{"formula": "Ca3Gd2Nb5N10", "sg": "R-3m", "xc": "DFT (r2SCAN)", "energy relative to competing phases [meV atom⁻¹]": 38}
{"formula": "KBa3Sn3Cl13", "sg": "P3", "xc": "HSEsol", "net spin moment [Bohr magnetons per atom]": 0.0}
{"formula": "Li7Mn3P5", "sg": "C2", "xc": "DFT (r2SCAN)", "density ρ [g/cm3]": 2.49, "energy relative to competing phases [meV atom⁻¹]": 61, "cohesive energy Ec [eV per atom]": 3.21, "DOS at EF [per eV per atom]": 0.26}
{"formula": "BaSc2S4", "sg": "R-3m", "xc": "DFT-PBE", "calculated smallest direct gap [eV]": 1.29}
{"formula": "Rb1 Tb1 Te3 Zn1", "sg": "Cmcm, No. 63", "xc": "hybrid DFT (HSE06)", "remark": "4f levels left out", "calculated smallest direct gap [eV]": 2.08}
{"formula": "F5 Ga1 Mn1", "sg": "C2/c, No. 15", "xc": "r2SCAN+U", "E_form [eV per atom]": -2.9}
{"formula": "Cs2CdI4", "sg": "I-42m", "measured": "Cs2CdI4 (P21/m): volume 48.51 Å³/atom (diffraction)", "xc": "HSEsol", "average volume per atom [Å3/atom]": 49}
{"formula": "C1 Ge3 Mn5", "sg": "P63/mcm, No. 193", "xc": "DFT (r2SCAN)", "density ρ [g/cm3]": 7.48, "energy relative to competing phases [meV atom⁻¹]": 91, "cohesive energy Ec [eV per atom]": 4.01, "DOS at EF [per eV per atom]": 0.35}
{"formula": "As4 F1 Mn4 Ta1", "sg": "I-4, No. 82", "xc": "hybrid DFT (HSE06)", "calculated band gap Eg [eV]": 1.4}
{"formula": "Al1 Cl6 Fr3", "sg": "P21/m, No. 11", "xc": "a fit to the RPA's screening (on r2SCAN's bands)", "screening parameter μ [Å⁻¹]": 1.24}
{"formula": "Cu9 Sn4 Sr1", "sg": "I4/mcm, No. 140", "xc": "DFT (r2SCAN)", "calculated band gap Eg [eV]": 0.0}
{"formula": "La2Co7O2S8", "sg": "P-4m2", "xc": "DFT (r2SCAN)", "maximum local magnetic moment [μB]": 2.25, "Js [T]": 0.00, "energy of the lowest non-ferromagnetic order relative to the ferromagnetic state [meV per magnetic atom]": -173}
{"formula": "Al1 Ga1 Pt1", "sg": "Cmce, No. 64", "xc": "DFT (r2SCAN)", "average volume per atom [Å3/atom]": 17}
{"formula": "Br2 Mn1", "sg": "I-42d, No. 122", "xc": "r2SCAN+rVV10", "net spin moment [Bohr magnetons per atom]": 0.0}
{"formula": "Os1 Sc1", "sg": "Pm-3m, No. 221", "xc": "DFT (r2SCAN)", "net spin moment [Bohr magnetons per atom]": 0.0}
{"formula": "Mo1 Nb1 O6 Sr2", "sg": "I4/m, No. 87", "xc": "hybrid DFT (HSE06)", "net spin moment [Bohr magnetons per atom]": 0.0}
{"formula": "Ge4 La3 Pt4", "sg": "P-4m2, No. 115", "xc": "DFT (r2SCAN)", "density ρ [g/cm3]": 10.49, "energy relative to competing phases [meV atom⁻¹]": 42, "cohesive energy Ec [eV per atom]": 5.64, "DOS at EF [per eV per atom]": 0.66}
{"formula": "Ag1 Ca3 O6 Ru1", "sg": "C2/c, No. 15", "xc": "DFT (r2SCAN)", "calculated band gap Eg [eV]": 1.0}
{"formula": "I6 K2 Re1", "sg": "P4/mnc, No. 128", "xc": "r2SCAN+rVV10", "maximum local magnetic moment [μB]": 2.12, "Js [T]": 0.00, "energy of the lowest non-ferromagnetic order relative to the ferromagnetic state [meV per magnetic atom]": -16}
{"formula": "Fe3 Ga3 O8", "sg": "C2/m, No. 12", "xc": "r2SCAN+U", "average volume per atom [Å3/atom]": 11}
{"formula": "K2AuAlAs2", "sg": "Ibam", "xc": "DFT (r2SCAN)", "average volume per atom [Å3/atom]": 28}
{"formula": "Ga1 Li1 Si1", "sg": "P63mc, No. 186", "measured": "Ga1 Li1 Si1 (F-43m): volume 18.83 Å³/atom (diffraction)", "xc": "a learned potential, on a structure that the potential relaxed and DFT didn't", "mean atomic volume of the structure optimised with a machine-learned potential and not with DFT [Å3/atom]": 16.26, "MLIP formation energy (MLIP-relaxed structure, no DFT relaxation) [eV per atom]": -0.223, "energy relative to competing phases from a machine-learning potential, on a geometry optimized with the potential but not with DFT [meV atom⁻¹]": 2}
{"formula": "Na2 O3 Si1", "sg": "Cmc21, No. 36", "xc": "r2SCAN0", "net spin moment [Bohr magnetons per atom]": 0.0}
{"formula": "F5 Rb1 Sb1 Tl1", "sg": "Cm, No. 8", "case": "gap: HSE06, wavelength: 589, thickness: 500", "xc": "an independent-particle absorption spectrum (r2SCAN+rVV10, shifted to HSE06's gap)", "νd": 33.4}
{"formula": "Cs2PdBr6", "sg": "P-3m1", "xc": "optB86b-vdW", "net spin moment [Bohr magnetons per atom]": 0.0}
{"formula": "monoclinic NdO(OH)", "measured": "density 5840 kg/m³ (monoclinic)", "xc": "DFT (r2SCAN)", "density ρ [g/cm3]": 5.84, "energy relative to competing phases [meV atom⁻¹]": -27}
{"formula": "Be5 W1", "sg": "F-43m, No. 216", "xc": "DFT (r2SCAN)", "E_form [eV per atom]": 0.2}
{"formula": "monoclinic VO2", "sg": "P21/c, No. 14", "measured": "Curie-Weiss temperature -720 K", "xc": "r2SCAN+U fit to orders", "spin-wave bandwidth (total-energy mapping method) [meV]": 259, "paramagnetic Curie temperature θp by total-energy mapping of magnetic orders [K]": 295, "spin-wave stiffness D from energy mapping [meV Å²]": 278}
{"formula": "K5 Ni1 O8 Si2", "sg": "Cc, No. 9", "xc": "r2SCAN+U", "maximum local magnetic moment [μB]": 0.80, "Js [T]": 0.00, "energy of the lowest non-ferromagnetic order relative to the ferromagnetic state [meV per magnetic atom]": -4}
{"formula": "K2SrHfO4", "sg": "P2/c", "xc": "DFT (r2SCAN)", "electronic contribution to the dielectric constant from r2SCAN": 3.28}
{"formula": "Na2Al3Ti2O9", "sg": "Cm", "xc": "DFT (r2SCAN)", "calculated band gap Eg [eV]": 0.7}
{"formula": "Ge7 In11 P25 Zn7", "sg": "P1, No. 1", "xc": "DFT (r2SCAN)", "calculated band gap Eg [eV]": 1.3}